C2H2ClN3 (Pca21): calculated and measured properties

### Volume
| source | value | notes |
|---|---|---|
| r2SCAN+rVV10 | 11.65 Å³/atom | calculated |
| expt. | 12.58 Å³/atom | 296 K, diffraction |